Relaxed structures from a DFT study of interstitial W in MoO3 (Pnma)

They can include metastable forms and reference structures, such as a clean host or a free molecule. Learned potentials proposed many of the starting structures, and made any amorphous part.

A periodic cell (Mo32O96W, charge +1, atomic moments summing to 2.8 μB), relaxed in r2SCAN+rVV10 with forces of up to 0.31 eV/Å left:
129
Lattice="0 7.3568 -7.8071 0 -7.3568 -7.8071 -13.7642 0 0" pbc="T T T"
O -5.934 -0.976 -13.713
O -1.26 -0.931 -13.728
Mo -5.301 0.811 -13.571
O -3.647 0.833 -13.636
O -12.628 0.947 -13.592
O -7.707 0.931 -13.641
O -9.978 -0.872 -13.542
Mo -8.322 -0.918 -13.404
Mo -1.474 -0.924 -12.003
Mo -1.496 2.759 -11.983
O -5.618 -2.785 -11.834
O -3.131 -0.93 -11.83
O -3.148 2.758 -11.766
O -0.958 -2.767 -11.686
O -12.885 -0.923 -11.721
O -8.077 -0.935 -11.66
O -5.589 0.812 -11.715
O -0.959 0.919 -11.7
O -12.911 2.758 -11.708
O -8.18 2.76 -11.671
O -10.707 -2.811 -11.559
O -10.705 0.95 -11.604
Mo -12.365 -2.764 -11.409
Mo -12.36 0.922 -11.419
Mo -5.333 -2.629 -10.109
O -3.675 -2.639 -9.976
Mo -8.24 -4.599 -9.915
Mo -5.34 0.958 -9.853
O -5.942 2.759 -9.872
Mo -5.34 4.559 -9.853
O -5.922 -0.905 -9.8
O -1.27 -0.924 -9.815
O -7.823 0.914 -9.754
O -3.685 0.965 -9.84
O -1.231 2.761 -9.83
O -7.823 4.603 -9.751
O -3.685 4.552 -9.84
O -5.76 -4.599 -9.729
O -1.453 -4.596 -9.749
O -12.624 -2.761 -9.688
O -7.661 -2.779 -9.747
O -9.963 -0.987 -9.655
O -12.577 0.906 -9.692
O -10.052 2.759 -9.663
O -12.578 4.612 -9.693
Mo -8.401 2.759 -9.644
O -9.851 -4.6 -9.54
Mo -8.309 -0.924 -9.5
Mo -1.51 -0.909 -8.094
Mo -1.462 2.76 -8.107
Mo -1.511 6.428 -8.094
Mo -1.673 -4.597 -8.043
O -5.447 -6.473 -7.91
O -3.419 -4.597 -7.852
O -5.447 -2.723 -7.911
O -3.166 -0.859 -7.924
O -5.628 0.948 -7.928
O -3.119 2.76 -7.938
O -5.628 4.571 -7.928
O -3.166 6.375 -7.924
O -1.098 -6.406 -7.782
O -13.031 -4.598 -7.834
O -1.097 -2.789 -7.778
O -12.939 -0.943 -7.801
O -8.085 -0.944 -7.755
O -0.941 0.923 -7.801
O -12.865 2.759 -7.807
O -8.147 2.757 -7.795
O -0.941 4.596 -7.797
O -12.94 6.459 -7.801
O -8.085 6.464 -7.755
O -10.766 -6.394 -7.689
O -7.538 -4.599 -7.724
W -5.651 -4.598 -7.679
O -10.765 -2.804 -7.69
O -10.711 0.867 -7.695
O -10.711 4.653 -7.694
Mo -12.417 -6.414 -7.514
Mo -12.417 -2.783 -7.515
Mo -12.366 0.903 -7.512
Mo -12.367 4.614 -7.511
Mo -5.391 0.954 -6.111
Mo -5.391 4.563 -6.111
O -3.736 0.976 -6.001
O -3.736 4.542 -6.001
O -9.921 -4.599 -5.928
O -1.358 -4.6 -5.917
O -5.935 -0.863 -5.907
O -1.26 -0.903 -5.921
O -7.821 0.914 -5.86
Mo -8.392 2.759 -5.924
O -5.997 2.759 -5.948
O -1.256 2.756 -5.925
O -7.822 4.604 -5.863
O -12.627 -2.787 -5.785
O -7.708 -2.769 -5.837
O -3.647 -2.671 -5.83
Mo -5.301 -2.65 -5.765
O -12.575 0.919 -5.784
O -10.042 2.759 -5.828
O -12.575 4.6 -5.783
O -5.841 -4.598 -5.65
O -9.978 -0.965 -5.735
Mo -8.291 -4.597 -5.643
Mo -8.322 -0.92 -5.597
Mo -1.474 -0.913 -4.196
Mo -1.487 2.759 -4.21
O -3.13 -0.907 -4.024
O -5.618 0.945 -4.027
O -3.147 2.758 -4.04
O -0.959 -2.756 -3.897
O -5.589 -2.652 -3.908
O -12.884 -0.916 -3.915
O -8.077 -0.906 -3.852
O -0.958 0.929 -3.876
O -12.928 2.758 -3.894
O -8.148 2.759 -3.89
O -10.705 -2.788 -3.797
O -10.707 0.973 -3.752
Mo -12.361 -2.762 -3.612
Mo -12.366 0.924 -3.602
Mo -5.332 0.788 -2.301
O -3.674 0.799 -2.17
O -5.922 -0.935 -1.992
O -1.271 -0.919 -2.008
O -12.624 0.923 -1.88
O -7.661 0.938 -1.943
O -9.963 -0.854 -1.849
Mo -8.309 -0.916 -1.693

A periodic cell (Mo32O96W, charge +6), relaxed in r2SCAN+rVV10 with forces of up to 0.23 eV/Å left:
129
Lattice="0 7.3568 -7.8071 0 -7.3568 -7.8071 -13.7642 0 0" pbc="T T T"
Mo -5.399 0.913 -13.992
O -3.75 0.918 -13.787
O -5.936 -0.928 -13.663
O -1.3 -0.916 -13.704
O -12.652 0.911 -13.671
O -7.765 0.912 -13.662
O -9.934 -0.942 -13.517
Mo -8.277 -0.934 -13.356
Mo -1.585 -0.995 -11.992
Mo -12.692 0.912 -11.966
Mo -1.581 2.82 -11.991
O -3.236 -0.965 -11.858
O -5.572 -2.777 -11.759
O -3.231 2.788 -11.845
O -0.983 -2.787 -11.712
O -12.903 -0.916 -11.7
O -5.592 0.911 -11.738
O -0.925 0.912 -11.709
O -12.914 2.744 -11.702
O -8.055 -0.915 -11.612
O -10.841 0.923 -11.649
O -8.066 2.738 -11.608
O -10.711 -2.731 -11.523
Mo -12.364 -2.791 -11.39
Mo -5.268 -2.857 -10.055
Mo -5.265 4.687 -10.053
Mo -5.298 0.913 -10.041
O -3.615 -2.849 -9.931
O -3.643 0.91 -9.927
O -3.612 4.686 -9.934
O -5.914 -4.612 -9.755
O -1.267 -4.624 -9.831
O -7.822 -2.769 -9.77
O -5.927 -0.959 -9.751
O -1.3 -0.931 -9.838
W -10.624 0.915 -9.763
O -5.93 2.787 -9.755
O -1.293 2.755 -9.836
O -7.84 4.598 -9.767
O -12.621 -2.77 -9.673
O -9.85 -0.724 -9.692
O -12.444 0.913 -9.75
O -7.669 0.91 -9.749
O -9.849 2.55 -9.677
O -12.625 4.6 -9.672
O -10 -4.659 -9.556
Mo -7.923 -0.995 -9.488
Mo -7.923 2.828 -9.489
Mo -8.341 -4.655 -9.433
Mo -1.532 -4.628 -8.111
Mo -1.543 -0.982 -8.111
Mo -1.545 2.808 -8.111
Mo -1.529 6.456 -8.108
O -3.182 -4.651 -7.962
O -3.194 -0.944 -7.96
O -3.196 2.774 -7.968
O -3.179 6.476 -7.951
Mo -12.328 -6.443 -7.863
O -5.604 -6.443 -7.907
O -5.608 -2.767 -7.92
O -5.599 0.914 -7.918
O -5.604 4.591 -7.923
O -0.921 -6.442 -7.802
O -12.838 -4.626 -7.784
O -0.977 -2.783 -7.794
O -12.949 -0.909 -7.797
O -8.025 -0.947 -7.795
O -10.861 0.904 -7.817
O -0.904 0.913 -7.84
O -12.941 2.736 -7.797
O -8.013 2.772 -7.796
O -0.976 4.608 -7.794
O -12.845 6.454 -7.788
O -8.063 -4.589 -7.726
O -10.718 -2.669 -7.696
O -10.717 4.512 -7.697
O -8.071 6.423 -7.73
O -10.693 -6.447 -7.641
Mo -12.362 -2.762 -7.487
Mo -12.649 0.915 -7.452
Mo -12.362 4.592 -7.488
Mo -5.397 -2.777 -6.182
Mo -5.395 0.912 -6.172
Mo -5.396 4.601 -6.183
O -3.746 -2.77 -6.008
O -3.744 0.914 -6.006
O -3.745 4.587 -6.007
O -5.941 -4.603 -5.851
O -1.307 -4.614 -5.898
O -5.951 -0.929 -5.878
O -1.274 -0.899 -5.943
O -7.741 0.912 -5.854
O -1.279 2.725 -5.944
O -5.951 2.754 -5.877
O -12.572 -2.772 -5.767
O -7.753 -2.76 -5.838
O -9.899 -0.898 -5.764
O -12.59 0.916 -5.759
O -9.895 2.728 -5.784
O -12.572 4.602 -5.768
O -7.744 4.585 -5.843
O -9.936 -4.603 -5.718
Mo -8.281 -4.603 -5.548
Mo -8.254 -0.923 -5.491
Mo -8.252 2.748 -5.496
Mo -1.533 -0.899 -4.216
Mo -1.53 2.724 -4.215
O -3.183 -0.883 -4.083
O -3.18 2.705 -4.074
O -5.624 0.912 -3.986
O -5.574 -2.751 -3.949
O -0.984 -2.742 -3.904
O -12.841 -0.9 -3.915
O -10.674 0.917 -3.856
O -0.922 0.912 -3.906
O -12.849 2.727 -3.916
O -8.106 -0.928 -3.767
O -8.12 2.757 -3.771
O -10.711 -2.813 -3.711
Mo -12.319 0.913 -3.701
Mo -12.365 -2.745 -3.582
Mo -5.35 0.913 -2.269
O -3.697 0.907 -2.136
O -1.273 -0.908 -2.022
O -5.92 -0.918 -1.946
O -12.516 0.916 -1.903
O -7.778 0.919 -1.941
O -10.002 -0.853 -1.761
Mo -8.344 -0.862 -1.629

A periodic cell (Mo32O96W, charge +6), relaxed in r2SCAN+rVV10 with forces of up to 0.21 eV/Å left:
129
Lattice="0 7.3568 -7.8071 0 -7.3568 -7.8071 -13.7642 0 0" pbc="T T T"
Mo -5.373 0.872 -13.956
O -1.257 -0.903 -13.763
O -3.722 0.919 -13.813
O -7.749 0.94 -13.653
O -5.928 -0.932 -13.644
O -12.595 0.877 -13.627
O -9.958 -0.853 -13.528
Mo -8.311 -0.919 -13.334
Mo -1.469 -0.927 -12.023
Mo -1.461 2.76 -12.02
O -3.113 2.758 -11.877
O -3.12 -0.917 -11.848
O -5.628 0.945 -11.79
O -5.607 -2.768 -11.742
O -0.927 -2.754 -11.703
O -12.88 -0.911 -11.681
O -0.915 0.92 -11.711
O -12.888 2.759 -11.7
O -10.694 -2.75 -11.562
O -8.088 -0.925 -11.615
O -10.73 0.952 -11.61
O -8.115 2.761 -11.621
Mo -12.35 -2.753 -11.39
Mo -12.375 0.924 -11.334
Mo -5.368 0.944 -10.062
Mo -5.367 4.574 -10.062
Mo -8.017 -4.597 -9.989
Mo -5.333 -2.696 -10.027
O -3.683 -2.733 -9.887
O -3.717 0.959 -9.925
O -3.717 4.558 -9.924
O -1.232 -4.596 -9.764
O -1.28 -0.925 -9.791
O -7.806 0.948 -9.77
O -5.971 2.759 -9.758
O -1.259 2.761 -9.831
O -7.806 4.57 -9.766
O -9.885 -4.597 -9.684
O -6.014 -4.598 -9.747
O -7.79 -2.767 -9.733
O -5.922 -0.9 -9.746
O -9.98 2.76 -9.681
O -12.561 -2.758 -9.648
O -9.961 -0.921 -9.573
O -12.521 0.924 -9.61
O -12.522 4.595 -9.61
Mo -8.333 2.759 -9.544
Mo -8.308 -0.889 -9.429
Mo -1.549 -4.597 -8.068
Mo -1.581 -0.844 -8.086
Mo -1.532 2.76 -8.114
Mo -1.581 6.361 -8.086
O -3.2 -4.598 -7.976
O -3.234 -0.863 -7.969
O -3.184 2.76 -7.979
O -3.233 6.38 -7.968
O -5.622 -6.432 -7.877
O -5.623 -2.765 -7.878
O -5.625 0.938 -7.866
O -5.624 4.58 -7.867
O -0.877 -6.444 -7.789
O -12.684 -4.598 -7.776
W -10.13 -4.598 -7.813
O -8.309 -4.599 -7.797
O -0.877 -2.751 -7.786
O -12.79 -0.892 -7.807
O -0.968 0.923 -7.796
O -12.875 2.759 -7.791
O -0.967 4.595 -7.792
O -12.791 6.409 -7.807
O -10.73 -6.337 -7.72
O -10.73 -2.859 -7.718
O -8.059 -0.899 -7.711
O -8.121 2.757 -7.747
O -8.059 6.421 -7.712
O -10.629 1.002 -7.6
O -10.63 4.516 -7.599
Mo -12.64 -6.544 -7.513
Mo -12.639 -2.652 -7.512
Mo -12.288 0.99 -7.47
Mo -12.289 4.528 -7.47
Mo -5.373 -2.712 -6.15
Mo -5.366 0.94 -6.144
Mo -5.366 4.579 -6.146
O -1.217 -4.6 -5.962
O -3.722 -2.759 -6.007
O -1.257 -0.932 -5.956
O -3.716 0.955 -5.991
O -3.716 4.562 -5.991
O -9.864 -4.599 -5.87
O -6.034 -4.598 -5.878
Mo -8.328 2.759 -5.9
O -1.274 2.757 -5.943
O -7.75 -2.779 -5.849
O -12.596 -2.715 -5.819
O -5.928 -0.908 -5.837
O -12.566 0.919 -5.765
O -7.818 0.943 -5.815
O -5.969 2.76 -5.837
O -12.567 4.601 -5.765
O -7.819 4.575 -5.82
O -9.957 -0.984 -5.718
O -9.965 2.759 -5.693
Mo -8.072 -4.597 -5.509
Mo -8.31 -0.919 -5.526
Mo -1.469 -0.909 -4.216
Mo -1.463 2.76 -4.218
O -5.627 -2.785 -3.983
O -3.12 -0.92 -4.041
O -3.111 2.758 -4.002
O -0.916 -2.757 -3.907
O -12.881 -0.926 -3.875
O -5.607 0.93 -3.935
O -0.927 0.917 -3.892
O -12.867 2.759 -3.884
O -8.047 2.76 -3.889
O -10.731 -2.789 -3.803
O -8.087 -0.916 -3.808
O -10.694 0.912 -3.753
Mo -12.35 0.914 -3.582
Mo -12.376 -2.761 -3.528
Mo -5.332 0.857 -2.22
O -3.683 0.894 -2.081
O -1.28 -0.918 -1.984
O -5.922 -0.938 -1.94
O -7.791 0.929 -1.929
O -9.961 -0.919 -1.768
O -12.561 0.919 -1.84
Mo -8.308 -0.95 -1.624

A periodic cell (Mo32O96W, charge +4), relaxed in r2SCAN+rVV10 with forces of up to 0.32 eV/Å left:
129
Lattice="0 7.3568 -7.8071 0 -7.3568 -7.8071 -13.7642 0 0" pbc="T T T"
Mo -5.408 0.942 -13.979
O -3.751 0.945 -13.82
O -5.939 -0.915 -13.699
O -1.235 -0.941 -13.661
O -7.813 0.923 -13.676
O -12.512 0.921 -13.494
O -9.999 -0.945 -13.442
Mo -8.332 -0.887 -13.382
Mo -1.521 2.756 -11.955
Mo -1.536 -0.857 -11.949
O -10.988 -3.298 -11.794
O -5.642 -2.751 -11.811
O -3.186 -0.892 -11.845
O -5.658 0.905 -11.807
O -3.171 2.755 -11.824
O -8.017 -0.943 -11.683
O -0.942 0.919 -11.667
O -0.862 -2.737 -11.649
O -12.724 -0.921 -11.595
Mo -12.208 0.98 -11.624
O -10.563 1 -11.573
O -12.807 2.759 -11.62
O -8.123 2.761 -11.637
Mo -12.565 -2.681 -11.292
Mo -5.425 -2.749 -10.076
Mo -5.443 0.921 -10.083
Mo -5.443 4.598 -10.083
O -3.769 -2.716 -9.894
O -3.787 0.906 -9.905
O -3.787 4.61 -9.905
O -5.956 -4.597 -9.805
O -1.21 -4.597 -9.793
O -7.758 -2.788 -9.798
O -9.96 -1.07 -9.801
O -5.99 -0.919 -9.752
O -1.225 -0.916 -9.787
O -7.83 0.906 -9.787
O -5.978 2.76 -9.788
O -1.255 2.76 -9.799
O -7.831 4.611 -9.786
O -12.541 0.955 -9.679
O -12.537 4.559 -9.671
O -9.952 -4.6 -9.604
O -12.541 -2.779 -9.578
O -9.997 2.755 -9.568
Mo -8.316 -0.95 -9.499
Mo -8.33 2.758 -9.501
Mo -8.294 -4.599 -9.421
Mo -1.492 -4.599 -8.054
Mo -1.466 -0.901 -8.05
Mo -1.566 2.759 -8.083
O -3.217 2.764 -7.975
Mo -1.464 6.415 -8.048
O -5.648 -6.414 -7.893
O -3.142 -4.598 -7.946
O -5.647 -2.781 -7.894
O -3.115 -0.881 -7.899
Mo -12.23 0.782 -7.933
O -5.636 0.946 -7.87
O -5.637 4.573 -7.87
Mo -12.226 4.731 -7.922
O -3.113 6.389 -7.898
O -0.943 -6.445 -7.762
O -0.943 -2.754 -7.757
O -8.182 -0.941 -7.764
O -10.589 0.59 -7.83
O -0.89 0.974 -7.786
O -8.036 2.759 -7.775
O -0.885 4.539 -7.78
O -10.586 4.919 -7.819
O -8.179 6.459 -7.763
O -8.078 -4.598 -7.71
O -12.89 -0.945 -7.696
O -12.883 6.46 -7.689
O -10.657 -6.436 -7.635
O -12.861 -4.598 -7.647
O -10.663 -2.756 -7.642
Mo -12.303 -6.41 -7.489
Mo -12.308 -2.785 -7.486
O -12.281 2.753 -7.537
Mo -5.406 -2.779 -6.173
Mo -5.383 0.875 -6.157
Mo -5.383 4.644 -6.157
O -9.977 2.749 -6.069
O -3.749 -2.786 -6.013
O -3.728 0.942 -5.995
O -3.728 4.578 -5.996
O -1.255 -4.602 -5.872
O -7.81 -2.76 -5.871
O -5.935 -0.923 -5.891
O -1.238 -0.896 -5.856
O -7.801 0.929 -5.911
O -1.34 2.755 -5.863
O -7.808 4.587 -5.911
O -5.972 -4.597 -5.847
O -12.538 1.102 -5.848
O -6.04 2.76 -5.831
O -12.533 4.405 -5.846
O -9.991 -4.592 -5.74
O -12.509 -2.758 -5.684
Mo -8.063 2.759 -5.659
Mo -8.333 -4.596 -5.557
O -9.997 -0.894 -5.636
Mo -8.331 -0.949 -5.575
W -11.708 2.75 -5.543
Mo -1.535 -0.984 -4.143
Mo -1.541 2.759 -4.137
O -5.656 -2.743 -4
O -3.185 -0.948 -4.033
O -5.641 0.914 -4.005
O -10.993 1.443 -3.991
O -13.067 2.754 -3.972
O -8.245 2.759 -3.969
O -0.944 -2.762 -3.865
O -8.019 -0.896 -3.875
O -3.188 2.761 -3.947
Mo -12.212 -2.819 -3.809
O -10.568 -2.827 -3.759
O -12.749 -0.924 -3.779
O -0.866 0.897 -3.834
Mo -12.572 0.836 -3.481
Mo -5.425 0.911 -2.27
O -3.769 0.878 -2.086
O -1.224 -0.933 -1.977
O -9.962 -0.772 -1.985
O -7.758 0.948 -1.993
O -5.99 -0.919 -1.946
O -12.535 0.936 -1.766
Mo -8.316 -0.891 -1.691

A periodic cell (Mo32O96W, charge +2, atomic moments summing to 1.9 μB), relaxed in r2SCAN+rVV10 with forces of up to 0.47 eV/Å left:
129
Lattice="0 7.3568 -7.8071 0 -7.3568 -7.8071 -13.7642 0 0" pbc="T T T"
Mo -5.355 0.988 -13.928
O -1.287 -0.896 -13.755
O -3.704 0.944 -13.752
O -7.749 0.906 -13.711
O -9.659 -1.417 -13.639
O -5.962 -0.9 -13.623
O -12.637 0.91 -13.608
Mo -7.976 -0.84 -13.113
Mo -1.492 -0.913 -12.025
Mo -1.48 2.759 -12.026
O -3.137 2.768 -11.852
O -0.948 -2.758 -11.762
O -3.148 -0.915 -11.837
O -5.648 -2.746 -11.742
O -12.919 -0.943 -11.739
O -10.702 0.805 -11.684
O -5.66 0.911 -11.741
O -0.95 0.918 -11.695
O -8.072 2.574 -11.68
O -12.876 2.744 -11.717
O -10.719 -2.746 -11.52
Mo -12.381 -2.756 -11.37
O -8.095 -0.727 -11.425
Mo -12.353 0.896 -11.444
Mo -5.416 -2.745 -10.005
Mo -5.403 0.93 -10.01
O -7.819 4.6 -9.988
Mo -5.379 4.605 -10.049
O -3.764 -2.747 -9.863
O -3.749 0.923 -9.877
Mo -8.326 2.747 -9.88
O -3.729 4.6 -9.866
O -1.265 -4.551 -9.844
O -1.268 -0.962 -9.843
O -9.981 2.69 -9.796
O -1.308 2.77 -9.832
O -5.95 -4.589 -9.708
O -12.615 -2.759 -9.659
O -7.805 -2.738 -9.677
O -5.955 -0.906 -9.697
O -12.518 0.887 -9.71
O -5.938 2.777 -9.732
O -12.664 4.595 -9.712
O -9.969 -4.624 -9.591
O -9.98 -0.875 -9.512
O -7.761 0.956 -9.494
Mo -8.322 -4.586 -9.429
Mo -8.33 -0.897 -9.378
Mo -1.507 -4.566 -8.122
Mo -1.505 -0.949 -8.122
Mo -1.534 2.699 -8.115
Mo -1.537 6.497 -8.114
O -3.164 -4.552 -7.958
O -3.162 -0.957 -7.954
O -10.775 4.608 -7.995
O -12.994 2.693 -7.863
O -3.192 2.755 -7.926
O -8.19 6.043 -7.912
O -3.195 6.439 -7.922
O -13.002 6.503 -7.871
O -5.576 -6.435 -7.841
O -1.02 -6.406 -7.837
O -12.875 -4.602 -7.815
O -5.658 -2.752 -7.827
O -0.936 -2.758 -7.773
O -12.867 -0.922 -7.814
O -5.583 0.928 -7.817
O -1.013 0.89 -7.837
O -8.21 3.172 -7.801
O -5.594 4.605 -7.834
O -0.959 4.597 -7.786
O -10.692 -2.776 -7.679
O -10.688 -6.546 -7.618
O -8.111 -4.534 -7.645
O -8.076 -1.006 -7.61
O -10.687 1.021 -7.601
Mo -12.714 4.599 -7.57
Mo -12.352 -6.443 -7.52
Mo -12.35 -2.763 -7.499
Mo -12.352 0.92 -7.516
W -9.176 4.663 -7.23
Mo -5.353 -2.754 -6.11
Mo -5.338 0.858 -6.1
Mo -5.365 4.59 -6.118
O -3.699 -2.75 -6.008
O -3.688 0.897 -5.951
O -1.263 -4.611 -5.941
O -1.259 -0.905 -5.941
O -7.847 0.926 -5.875
O -1.287 2.736 -5.946
O -12.479 4.607 -5.884
O -3.715 4.579 -5.936
O -5.899 -4.584 -5.821
O -12.566 -2.762 -5.771
O -5.911 -0.922 -5.814
O -12.645 0.925 -5.799
O -5.999 2.737 -5.819
O -9.713 3.175 -5.795
O -7.594 4.597 -5.751
O -10.065 -4.609 -5.715
Mo -8.414 -4.604 -5.738
O -7.857 -2.789 -5.674
O -10.078 -0.978 -5.7
Mo -8.427 -0.987 -5.731
Mo -8.073 2.653 -5.417
Mo -1.476 -0.917 -4.218
Mo -1.489 2.755 -4.216
O -5.581 -2.759 -3.971
O -3.134 -0.922 -4.046
O -3.145 2.753 -4.027
O -0.946 -2.758 -3.925
O -12.872 -0.91 -3.908
O -8.025 -0.779 -3.903
O -5.652 0.946 -3.946
O -0.944 0.924 -3.886
O -10.699 1.025 -3.896
O -12.91 2.787 -3.937
O -10.705 -2.771 -3.738
O -8.044 2.65 -3.699
Mo -12.369 -2.762 -3.627
Mo -12.351 0.942 -3.645
Mo -5.395 0.929 -2.212
Mo -8.323 -0.868 -2.11
O -9.979 -0.822 -2.05
O -3.741 0.932 -2.077
O -1.313 -0.931 -2.023
O -5.929 -0.918 -1.945
O -12.511 0.955 -1.913
O -7.755 0.915 -1.762

A periodic cell (Mo32O96W, charge +2), relaxed in r2SCAN+rVV10 with forces of up to 0.48 eV/Å left:
129
Lattice="0 7.3568 -7.8071 0 -7.3568 -7.8071 -13.7642 0 0" pbc="T T T"
Mo -5.34 0.992 -13.906
O -1.288 -0.905 -13.753
O -3.689 0.964 -13.758
O -7.815 0.906 -13.709
O -9.657 -1.38 -13.622
O -5.989 -0.893 -13.599
O -12.627 0.907 -13.614
Mo -8.017 -0.809 -13.17
Mo -1.49 -0.914 -12.021
Mo -1.476 2.758 -12.023
O -3.134 2.766 -11.85
O -0.949 -2.76 -11.758
O -3.147 -0.909 -11.832
O -5.641 -2.757 -11.732
O -12.92 -0.947 -11.747
O -10.695 0.804 -11.693
O -5.654 0.914 -11.743
O -0.947 0.916 -11.699
O -8.073 2.587 -11.7
O -12.871 2.743 -11.713
O -10.723 -2.742 -11.537
O -8.063 -0.769 -11.469
Mo -12.348 0.894 -11.456
Mo -12.383 -2.759 -11.376
Mo -5.413 -2.753 -9.979
Mo -5.404 0.928 -10.002
O -7.83 4.6 -9.977
Mo -5.378 4.6 -10.021
O -3.75 0.925 -9.87
Mo -8.332 2.736 -9.905
O -3.728 4.597 -9.857
O -1.262 -4.563 -9.84
O -3.76 -2.755 -9.85
O -1.264 -0.959 -9.841
O -9.988 2.688 -9.81
O -1.313 2.767 -9.829
O -5.959 -4.6 -9.702
O -12.604 -2.756 -9.661
O -7.799 -2.746 -9.67
O -5.959 -0.907 -9.704
O -12.516 0.885 -9.719
O -5.954 2.77 -9.738
O -12.638 4.601 -9.717
O -9.973 -4.608 -9.589
O -9.976 -0.897 -9.555
O -7.773 0.947 -9.53
Mo -8.325 -4.593 -9.426
Mo -8.327 -0.907 -9.402
Mo -1.5 -4.574 -8.118
Mo -1.502 -0.949 -8.119
Mo -1.539 2.701 -8.111
Mo -1.536 6.489 -8.11
O -3.158 -4.562 -7.954
O -3.159 -0.958 -7.952
O -10.771 4.624 -7.976
O -12.993 2.711 -7.875
O -3.196 2.753 -7.921
O -8.179 6.059 -7.855
O -3.193 6.442 -7.921
O -12.99 6.473 -7.86
O -5.583 -6.45 -7.821
O -1.002 -6.416 -7.832
O -12.864 -4.604 -7.818
O -5.653 -2.752 -7.813
O -0.934 -2.761 -7.779
O -12.865 -0.922 -7.811
O -5.591 0.936 -7.813
O -1.007 0.892 -7.833
O -8.202 3.14 -7.82
O -5.592 4.608 -7.817
O -0.95 4.595 -7.79
O -10.687 -2.765 -7.677
O -10.685 -6.548 -7.628
O -8.113 -4.53 -7.635
O -8.098 -0.986 -7.621
O -10.687 1.027 -7.619
Mo -12.685 4.59 -7.592
Mo -12.349 -6.445 -7.531
Mo -12.346 -2.765 -7.505
Mo -12.352 0.919 -7.529
W -9.137 4.624 -7.255
Mo -5.354 -2.754 -6.083
Mo -5.337 0.856 -6.091
Mo -5.356 4.598 -6.087
O -3.699 -2.755 -5.991
O -3.686 0.884 -5.954
O -1.258 -4.61 -5.939
O -1.258 -0.912 -5.94
O -7.87 0.942 -5.885
O -1.286 2.738 -5.945
O -12.476 4.573 -5.899
O -3.704 4.59 -5.927
Mo -8.438 -4.565 -5.75
O -5.922 -4.59 -5.826
O -12.57 -2.767 -5.775
O -5.925 -0.918 -5.819
O -12.637 0.936 -5.806
O -6.013 2.738 -5.808
O -9.681 3.262 -5.795
O -7.589 4.612 -5.774
O -10.088 -4.579 -5.725
O -7.883 -2.764 -5.676
O -10.094 -0.962 -5.712
Mo -8.444 -0.966 -5.74
Mo -8.046 2.661 -5.397
Mo -1.474 -0.921 -4.216
Mo -1.487 2.751 -4.213
O -5.588 -2.76 -3.956
O -3.132 -0.925 -4.042
O -3.143 2.744 -4.023
O -0.941 -2.76 -3.919
O -12.868 -0.911 -3.914
O -8.051 -0.756 -3.901
O -5.651 0.944 -3.944
O -0.942 0.919 -3.89
O -10.695 1.029 -3.894
O -12.914 2.782 -3.926
O -10.695 -2.763 -3.757
O -8.045 2.646 -3.685
Mo -12.358 -2.762 -3.643
Mo -12.348 0.938 -3.65
Mo -5.402 0.923 -2.2
Mo -8.323 -0.88 -2.107
O -3.748 0.922 -2.067
O -1.309 -0.932 -2.02
O -9.979 -0.837 -2.023
O -5.949 -0.92 -1.947
O -12.512 0.935 -1.912
O -7.769 0.907 -1.742
